First-principles data

InGaN2 (indium gallium nitride) [P3m1]
functional: PBEsol
calculated band gap: 0.30 eV
experiment: In0.5Ga0.5N (alloy, wurtzite, P63mc): band gap = 1.75 eV (film, 295 K, optical absorption)

ScAsO4 (scandium arsenate) [I-4]
functional: optB86b-vdW+U
mean electron effective mass: 0.96 electron masses

LiBeN (lithium beryllium nitride) [P2_1/c]
functional: PBEsol
formation energy: -0.92 eV per atom

ZrHfO4 (zirconium hafnium oxide) [P-4m2], at 12 gigapascals
functional: PET-OMAD-S (machine-learned potential)
volume: 10.4 Å³ per atom

3R-CaSi2 [R-3m]
functional: PBEsol
lowest optical phonon at the zone centre (negative if imaginary): 169.0 cm⁻¹

GeTaCSn [P3m1], at 6 GPa
functional: PET-MAD-S 1.6 (machine-learned potential)
volume: 18.4 Å³ per atom

titanium dioxide-II [Pbcn]
functional: PBEsol
bulk modulus: 223 GPa
experiment: bulk modulus = 206 GPa (quasi-hydrostatic compression in a laser-heated diamond anvil cell)

Al2 As3 Ga3 P2 [R3m]
functional: r2SCAN
remark: doubtful: it includes the strain energy of another functional's geometry
formation energy: -0.56 eV per atom

Pb2ZrTiO6 [Pmm2]
functional: HSE06
calculated band gap: 3.44 eV

TaCr4C5 [R-3m], spins ferromagnetic
functional: PBEsol
lattice constant a: 2.962 Å
lattice constant c: 35.13 Å
density: 8.380 g/cm³
mean distance to the nearest neighbour: 2.049 Å

Al2PAs [P-4m2]
functional: r2SCAN
calculated smallest direct gap: 1.787 eV

MgZnO2 (magnesium zinc oxide) [P-4m2], +1.5% (001) biaxial strain, out-of-plane dimension fixed
functional: r2SCAN
lowest optical phonon at the zone centre (negative if imaginary): 191.8 cm⁻¹
mean electronic relative permittivity: 3.474